First-principles data

Compound  Space group  System  Method  Remark  Result  experiment
Fe3CoNi2  P4/mmm  -  GGA-PBEsol  -  D(E) averaged from about 0.4 eV below to about 0.4 eV above E_F 1.013 states/eV per atom; spin polarisation of the electronic states near the Fermi level -27.84 %; largest local magnetic moment (spin contribution) 2.586 μ_B  -
ordered Sn0.2Ge0.8Se0.4Te0.6 (010) surface  Cm, no. 8  slab thickness = 8.2 Å  rSCAN  doubtful: it includes the strain energy of another functional's geometry  E_surf 0.2 J/m²  -
TiGe2O6 (001) surface  C2, no. 5  slab thickness = 17.6 Å  LDA+U  -  EA 4.6 eV  -
yttrium copper cobalt phosphide YCuCoP2  I-4m2, no. 119  (100) facet, slab thickness = 3.9 Å  DFT-LDA  doubtful  D(E) averaged from about 0.2 eV below to about 0.2 eV above E_F 0.412 states/eV per atom  -
orthorhombic GeS  Pnma  -  TPSS  -  theoretical lowest direct bandgap 1.230 eV  smallest direct gap = 1.59 eV (single crystal, 295 K, photoreflectance)
ordered GaAs0.75P0.25  P-43m, no. 215  neutral gallium-on-phosphorus antisite, calculated in a cell of 32 atoms  GGA-PBEsol  doubtful: the moment doesn't fit the electron count, so bands are partly filled on this k-mesh  total magnetic moment per cell 0.888 μ_B; largest local magnetic moment (spin contribution) 0.121 μ_B  -
zirconium molybdenum sulfide ZrMoS4  P-6m2, no. 187  titanium substituting for zirconium, 1/4 substitution  PBE+D3(BJ)  -  substitution energy 0.2 eV  -
Zn2PI  P3m1, no. 156  -  GGA-PBEsol  -  cell volume per atom 25 Å³/atom  -
InAlS3  R-3  (10-10) surface, 3.7 Å film  HSE06@PBE  -  theoretical E_gap 3.0 eV  -
tantalum oxide Ta2O5  Cmmm, no. 65  (010) facet, slab thickness = 13.1 Å  SCAN  doubtful: it includes the strain energy of another functional's geometry  E_surf 0.8 J/m²  -
tungsten iridium oxide WIrO4  Cmmm, no. 65  (010) facet, slab thickness = 6.7 Å  GGA-PBE  doubtful: it includes the strain energy of another functional's geometry  E_surf 1.0 J/m²  -
CoPt2Al2 intermetallic  Imm2, no. 44  (010) facet, slab thickness = 3.7 Å  GGA-PBE  -  D(E) averaged from about 0.2 eV below to about 0.2 eV above E_F 0.739 states/eV per atom  -
Y4AsPS3  P-6m2  -  HSE  doubtful: it includes the strain energy of another functional's geometry  Y4P2S3–Y4As2S3 mixing energy (P-6m2 endmembers as reference) 8.932 meV per atom  -
Ga2BAl3As6  P31m, no. 157  -  GGA-PBEsol  -  theoretical E_gap 0.6 eV  -
ordered TiSi0.75Ge0.25  P2/m, no. 10  neutral missing titanium atom (site 2 of 5), calculated in a cell of 32 atoms  rev-vdW-DF2  -  D(E) averaged from about 0.4 eV below to about 0.4 eV above E_F 0.655 states/eV per atom  -
platinum palladium silicide PtPdSi  I-4m2, no. 119  -  SevenNet-l3i5 (machine-learned potential)  doubtful  E_form -0.7 eV/atom  -
ordered LiAl0.5In0.5Se2  I-4, no. 82  -  RPBE  -  cell volume per atom 26 Å³/atom  -
GeBi2Te4  R-3m  sheet, 2 layers  GGA-PBEsol  -  theoretical E_gap 0.6 eV  bulk GeBi2Te4 (R-3m): band gap = 0.23 eV
thallium gallium telluride TlGaTe2  I4/mcm, no. 140  -  BLYP  doubtful: it includes the strain energy of another functional's geometry  E_form -0.4 eV/atom  -
ordered InAl0.5Ga0.5O3  R3, no. 146  -  MACE-MPA-0 (machine-learned potential)  -  cell volume per atom 11 Å³/atom  -
vanadium tungsten silicide VW3Si8  Immm, no. 71  (010) facet, slab thickness = 3.9 Å  r2SCAN+rVV10  -  theoretical E_gap 0.0 eV  -
ordered NaCl0.75Br0.25  Immm, no. 71  selenium substituting for chlorine (site 1 of 2), 8.33% Se-doped, under -0.75% (100) epitaxial strain  GGA-PBEsol  doubtful  total magnetic moment per cell 1 μ_B; largest local magnetic moment (spin contribution) 0.761 μ_B  -
alpha-GeSe  Pnma, no. 62  atomically thin sheet, layer number N = 1  rSCAN  -  theoretical lowest direct bandgap 1.306 eV  GeSe (Pnma): smallest direct gap = 1.52 eV (nanostructure, 4 layers, diffuse reflectance)
Cs2PbSnBr6  Fm-3m  -  r²SCAN  -  cell volume per atom 41 Å³/atom  -